formula & symmetry & system & theory & remark & V/N [Å^3/atom] & experimental value \\
\hline
Pb$_{3}$C$_{2}$Ge & P3m1 & - & DFT (PBE) & - & 23.6 & - \\
ilmenite-type MnTiO$_{3}$ & - & +2% uniaxial strain parallel to [0001] & rigid-ion Morse (force field) & - & 11.4 & unstrained MnTiO3 (R-3): volume 10.89 Å³/atom (diffraction) \\
SiSI$_{2}$ & C2/m & -3% uniaxial strain parallel to [010] & rVV10 & - & 32.5 & - \\
TiMnGa$_{2}$ & Cmmm & ε$_{biax}$ = +0.75% in the (001) plane & SevenNet-l3i5 (machine-learned potential) & - & 14.5 & - \\
Pd$_{2}$Si & P6$_{3}$/mmc & - & r2SCAN meta-GGA & - & 14.1 & Pd2Si (P-62m): volume 13.94 Å³/atom (diffraction) \\
Ba$_{2}$MgCl$_{4}$I$_{2}$ & I4/mmm & 1 GPa & PET-MAD-S 1.6 (machine-learned potential) & - & 35.7 & - \\
B-Nb$_{2}$O$_{5}$ & C2/c & -1.5% uniaxial strain parallel to [100] & DFT (PBEsol) & - & 11.9 & unstrained Nb2O5 (C2/c): volume 11.91 Å³/atom (diffraction) \\
BaAl$_{2}$SnO$_{6}$ & R32 & 6 GPa & rigid-ion Morse (force field) & - & 10.7 & - \\
SiGe & P3m1 & +3.6% uniaxial strain along [11-20] & DFT (PBEsol) & - & 21.8 & - \\
ordered Ge$_{0.5}$Si$_{0.5}$C & P$\bar{4}$m2 & - & r2SCAN+rVV10 & - & 11.0 & - \\
ScY$_{3}$O$_{6}$ & P$\bar{3}$m1 & - & MACE-MPA-0 (machine-learned potential) & - & 15.0 & - \\
YSc4InN6 & Amm2 & -2.4% biaxial strain in the (001) plane & r2SCAN meta-GGA & - & 14.0 & - \\
shandite-type Pd$_{3}$Pb$_{2}$S$_{2}$ & - & - & DFT-LDA & - & 19.7 & - \\
ZnSnBi$_{2}$ & R3m & - & DFT (PBEsol) & - & 33.8 & - \\
B3 AlP & - & +3.6% uniaxial strain parallel to [110] & GFN1-xTB (tight binding) & - & 21.9 & - \\
ordered Hf$_{0.5}$Ti$_{0.5}$Ge & Pmma & - & MACE-MPA-0 (machine-learned potential) & - & 17.6 & - \\
monoclinic RbH$_{2}$PO$_{4}$ & P2$_{1}$/c & - & r2SCAN meta-GGA & - & 13.3 & volume 13.69 Å³/atom (diffraction) \\
4H-SiC & P63mc & at 3 GPa & Vashishta (force field) & - & 10.2 & SiC (R3m) at ambient pressure: volume 10.35 Å³/atom (diffraction) \\
BaLaFeTiO$_{6}$ & F$\bar{4}$3m & - & DFT (PBEsol) & doubtful & 11.5 & - \\
Gd$_{2}$AgGa$_{2}$Al$_{5}$ & P4mm & - & PBE+U & - & 20.3 & - \\
cubic LaCoO3 & Pm-3m & - & DFT (PBE) & - & 11.3 & volume 11.15 Å³/atom (diffraction) \\
B$_{2}$NSb & P$\bar{6}$m2 & - & DFT-LDA & doubtful: it relaxed to a cell whose proportions differ from the given one's by over 8% & 14.5 & - \\
ordered Mg$_{0.5}$Zn$_{0.5}$O & P3m1 & -1% uniaxial strain parallel to [0001] & DFT (PBE) & - & 12.3 & - \\
Pt4B3 & C2/c & - & DFT (PBEsol) & - & 11.9 & - \\